Benchmark for TbNi(SO4)(OH)3 (Pnma)

### Volume
| source | value | notes |
|---|---|---|
| r2SCAN+U | 10.03 Å³/atom | calculated |
| expt. | 10.14 Å³/atom | 223 K, diffraction |